First-principles data

At the r²SCAN level, Ca3Pd4Si4 in Immm shows a formation enthalpy of -0.73 eV/atom.

According to HSE06, NaSrAs3O9 in P-1 has a theoretical energy gap of 5.20 eV.

At the r2SCAN+rVV10 level, ordered CdGeAs1.5P0.5 in C2 shows a theoretical energy gap of 0.44 eV.

According to r2SCAN+rVV10, MgCd2O3 in Imm2 has a bulk modulus B0 of 115 GPa.

At the r²SCAN level, the (310) facet of RuTaO4 in I4_1md shows a surface formation energy of 1.56 J/m².

At the derived from G₀W₀@HSE06 level, Ga4GeO7 in Pmn2_1 shows an Eg(G0W0) − Eg(HSE06) of 1.51 eV.

At the r2SCAN+U+rVV10 level, O'3-NaMnO2 shows a modulus of rigidity of 73 GPa and a Young modulus of 180 GPa.

According to r2SCAN+rVV10, AgFe2AlTe4 in I-42m has a formation enthalpy of -0.15 eV/atom.

At the r2SCAN+U level, Li3FeCr2O6 in C2/m shows a largest site-resolved magnetic moment of 3.97 Bohr magnetons, a magnetization of 0.00 T and a FM stabilisation energy against the most favourable competing order of -44 meV per magnetic atom.

According to r²SCAN, Li6O(PO4)Br in F-43m has a net magnetic moment μ of 0.00 μ_B/atom.

At the r²SCAN level, CaZnSi in P6_3/mmc shows a theoretical energy gap of 0.00 eV.

According to r²SCAN, the (11-23) surface of Ho2Fe3Al in R-3m has a surface formation energy of 1.55 J/m².

Measurements on Ga2Te5 (I4/m) find a density of 5.85 g/cm³ (tetragonal, single crystal, directly measured density). According to r2SCAN+rVV10, Ga2Te5 in I4/m has a D_calc of 5.87 g/cm3, a decomposition energy (negative if stable) of -15 meV per atom and an E_coh of 2.94 eV/atom.

In experiments on Ta4AlC3 (P63/mmc), the shear modulus is 132 GPa and the Young's modulus is 324 GPa. According to PBEsol, Ta4AlC3 MAX phase has a modulus of rigidity of 159 GPa and a Young modulus of 394 GPa.

At the r²SCAN level, the (0001) surface of Fe3Al2Ge in P-3m1 shows a surface formation energy of 1.57 J/m².

According to r²SCAN, Zr3WN6 in Ia-3 has a theoretical energy gap of 1.27 eV.

According to r²SCAN, Sr2O(CN2) in R-3m has a modulus of rigidity of 18 GPa and a Young modulus of 49 GPa.

At the r²SCAN level, Ti2MnCu in Fm-3m shows a D_calc of 6.57 g/cm3, a decomposition energy (negative if stable) of 73 meV per atom, an E_coh of 4.19 eV/atom and a density of states at the Fermi energy of 0.88 per eV per atom.

At the r2SCAN+rVV10 level, AgSb2Te4 in R-3m shows a net magnetic moment μ of 0.00 μ_B/atom.

According to AFQMC on cohesion (against r2SCAN), Sr3Al2O6 in C2/m has an auxiliary-field quantum Monte Carlo correction to the cohesive energy of -0.06 eV/atom.

At the r2SCAN+rVV10 level, the (100) facet of Hg2CdTeSe2 in Cmc2_1 shows an IP of 5.56 eV.

At the AMSET (on r2SCAN's bands) level, Ho2S3 in Pnma shows a μn in the cell of 69.1 cm²/(V s) and a μh in the photovoltaic cell of 28.7 cm²/(V s).

At the rev-vdW-DF2 level, B4COCl6 in Pnma shows a D_calc of 1.81 g/cm3 and a decomposition energy (negative if stable) of 324 meV per atom.

At the r²SCAN level, the (041) surface of CaNiIn2 in Cmcm (no spin) shows a surface formation energy of 0.92 J/m².